Calculated properties

At the GGA-PBEsol level, CoNiB2 (Amm2) shows a calculated band gap of 0.00 eV. According to HSE06@PBE, orthorhombic tridymite (silica) (#20) has a calculated band gap of 7.33 eV. Experiment gives SiO2 (quartz, P3121) a band gap of 9.0 eV (approximate). At the mBJ level, monoclinic In3AlN4 (#6) (ε = +2% along [100], all other strain components zero) shows a calculated band gap of 1.24 eV. At the GGA-PBEsol level, orthorhombic HfTiCSi (#31) (+2.4% biaxial strain parallel to (001)) shows a calculated band gap of 0.00 eV. According to GGA-PBE, orthorhombic ZrNb2N3 (#71) (-2.4% biaxial strain parallel to (100)) has a calculated band gap of 0.00 eV. At the PBE+rVV10L+U level, monoclinic GeSi3O8 (#5) shows a calculated band gap of 4.55 eV. At the GGA-PBEsol level, CdMn4S5 (R-3m) (-0.75% biaxial strain in the (0001) plane) shows a calculated band gap of 0.00 eV. According to HSE06@PBE, CdSn2GeO4 (Cm) (at 4.5 GPa) has a calculated band gap of 1.28 eV. At the HSE level, HfSi2N4 (R3m) shows a calculated band gap of 3.51 eV. At the HSE06@PBE level, Sr2HfZrO6 (P4/mbm) (+2.4% biaxial strain in the (001) plane, other dimensions held) shows a calculated band gap of 5.47 eV. According to LDA, tetragonal GaAlN2 (#123) (-1.6% biaxial strain parallel to (001)) has a calculated band gap of 0.96 eV. According to r²SCAN+rVV10, monoclinic Ta4WZr2C7 (#8) has a calculated band gap of 0.00 eV. At the HSE level, tetragonal scandium tantalate (ScTaO4) (#119) shows a calculated band gap of 4.11 eV. At the vdW-DF level, trigonal NbW3S2Se6 (#156) (+1.2% biaxial strain parallel to (0001)) shows a calculated band gap of 0.00 eV. According to PBE0@PBE, cubic perovskite CsCaF3 (Pm-3m) (+2.25% shear strain between [110] and [001]) has a calculated band gap of 10.14 eV. According to LAK, monoclinic InGa3Al2N6 (#6) (-1% strain applied along the [010] axis) has a calculated band gap of 2.22 eV. At the GGA-PBEsol level, orthorhombic FeCoB2 (#74) shows a calculated band gap of 0.00 eV. According to mBJ, cubic BaTiO3 (Pm-3m) (+1.8% shear strain between [110] and [001]) has a calculated band gap of 2.71 eV. In the lab, unstrained BaTiO3 (Pm-3m) shows a band gap of 3.41 eV (thermal gap from high-temperature equilibrium conductivity (above 600 C), conductivity minimum vs PO2). According to PBE+D3(BJ), SbNbS4 (I-4) has a calculated band gap of 0.55 eV. According to HSE06@PBE, tetragonal magnesium chloride (MgCl2) (#136) ((001) in-plane biaxial strain of +2%, no out-of-plane cell relaxation) has a calculated band gap of 5.81 eV. Experimentally, unstrained MgCl2 (R-3m) has a band gap of 7.5 eV (estimated from Cl K X-ray emission and absorption spectra). At the HSE06@PBE level, monoclinic Ga2Al2GeO8 (#12) (+1% strain applied along the [010] axis) shows a calculated band gap of 4.81 eV. At the WC level, orthorhombic GeSi2O6 (#21) shows a calculated band gap of 4.78 eV. At the HSE06@PBE level, trigonal Zn6SSe3Te2 (#156) shows a calculated band gap of 1.11 eV. According to HSE06@PBE, SnGe2Si3N8 (Pm) (-1.2% biaxial strain in the (010) plane) has a calculated band gap of 3.82 eV.